With PBE+D3(BJ), we obtain for ZrCl4 [P2/c] (-0.75% biaxial strain in the (010) plane) a frequency of the lowest Γ-point optical mode (negative values denote imaginary frequencies) of 44.12 1/cm, a mean high-frequency relative permittivity of 3.403 and an orientationally averaged refractive index in the long-wavelength limit of 1.845. With PBEsol, we obtain for trigonal CdHgS2 [P3m1] ((10-10)-plane biaxial strain: -3.6%, cell clamped out of plane) a mean nearest-neighbor separation of 2.473 angstrom, a minimum distance from S to its nearest neighbors of 2.467 angstrom and a longest S bond length in the first coordination shell of 2.496 angstrom. Calculations on MgPbAl4O8 [F-43m] with PBEsol yield a K0 of 171 GPa. With r2SCAN, we obtain for rhombohedral NiAg [R-3m] (remark: doubtful) a density of states N(E) averaged over approximately EF ± 0.2 eV of 0.925 states/eV per atom. With r2SCAN, we obtain for NaYCr2O6 [Pmn21] a max. atomic spin moment ms of 2.110 μ_B. With PBEsol, we obtain for monoclinic Sr3Ru2S7 [C2/m] a volumetric mass density of 4.590 g/cm³, a mean nearest-neighbor separation of 2.486 angstrom, a cell parameter a of 6.170 angstrom, a lattice constant b of 6.301 angstrom, a c of 13.16 angstrom and a conventional-cell β of 102.9 °. Calculations on rhombohedral Zr5Al2C3 [R-3m] (biaxial ε∥ = +0.8%, (11-20) plane) with PBEsol yield a c of 51.84 angstrom, a volumetric mass density of 5.538 g/cm³, a mean nearest-neighbor separation of 2.429 angstrom, a minimum distance from C to its nearest neighbors of 2.240 angstrom, a longest C bond length in the first coordination shell of 2.381 angstrom and an out-of-plane strain ε⊥ for the (11-20) orientation of -0.380 %. With PBEsol, we obtain for L12 Fe3Al [Pm-3m] (spins ferromagnetic) a cell volume per atom of 11.8 Å³/atom. With HSE06, we obtain for 2H-LiNbS2 ([11-20] axis strained uniaxially by -3.6%) a computed bandgap of 1.20 eV. With SevenNet-0 (machine-learned potential), we obtain for trigonal LaTiAl2O6 [P-3m1] (remark: without LO-TO splitting) a highest optical phonon frequency at Γ of 678 1/cm. Calculations on cubic Al [Fm-3m] (biaxial ε∥ = +1%, (001) plane) with r2SCAN yield a density of states N(E) averaged over approximately EF ± 0.2 eV of 0.354 states/eV per atom, a Fermi velocity averaged over the Fermi surface of 15.40 10⁵ m/s and an average of the two in-plane principal stresses (tension taken as positive) of 2.084 GPa. Calculations on NiHg4 [Im-3m] (at 3 GPa) with PBEsol yield a density of states N(E) averaged over approximately EF ± 0.2 eV of 0.267 states/eV per atom. With PBEsol, we obtain for cubic NbW3 [Pm-3m] an E_form of 0.50 eV atom⁻¹. Calculations on WS2 [P63/mmc] (-1% biaxial strain in the (0001) plane) with PBE0 yield a computed smallest direct gap of 3.187 eV. As measured, unstrained WS2 (P63/mmc) has a smallest direct gap of 2.0 eV (300 K, A exciton transition energy, exciton binding not added). Calculations on orthorhombic SnGe3O8 [Cmmm] with PBEsol (remark: without LO-TO splitting) yield a highest optical phonon frequency at Γ of 803 1/cm. With PET-OMAD-S (machine-learned potential), we obtain for Ga2Al4AsPSb4 [P3m1] (-0.8% biaxial strain in the (0001) plane) an E(ε) − E(0) of 1.300 meV atom⁻¹ and an average of the two in-plane principal stresses (tension taken as positive) of -0.988 GPa. With PBEsol, we obtain for monoclinic Y2Ta2O9 [C2/m] a cell volume per atom of 13.7 Å³/atom. Calculations on a 2D sheet of Bi2Se3 with HSE06@PBE yield a computed bandgap of 1.70 eV. Calculations on tetragonal NbP [I41md] ([001] axis strained uniaxially by +2%) with PBEsol yield a cell volume per atom of 15.7 Å³/atom. With MACE-MPA-0+D3(BJ) (machine-learned potential), we obtain for tetragonal Ge2CO2 [I-4m2] a cell volume per atom of 12.4 Å³/atom. Calculations on monoclinic TiV3O8 [P2/m] (biaxial ε∥ = -0.5%, (001) plane) with SevenNet-0 (machine-learned potential) yield a cell volume per atom of 10.4 Å³/atom. With PBEsol, we obtain for orthorhombic tridymite (SiO2) [C2221] ([010] axis strained uniaxially by +4.5%) a computed smallest direct gap of 5.534 eV. Experimentally, unstrained SiO2 (P42/mnm) has an optical gap of 8.75 eV (single crystal, 290 K, optical absorption threshold). With PBEsol, we obtain for alpha-BeO (biaxial ε∥ = +0.5%, (0001) plane) a frequency of the lowest Γ-point optical mode (negative values denote imaginary frequencies) of 324.9 1/cm and a mean high-frequency relative permittivity of 3.126. In the lab, unstrained BeO (alpha, P63mc) shows an electronic permittivity of 3 (300 K, approximate). With PBE, we obtain for tetragonal SrCdSi3 [I4mm] a density of states N(E) averaged over approximately EF ± 0.2 eV of 0.318 states/eV per atom.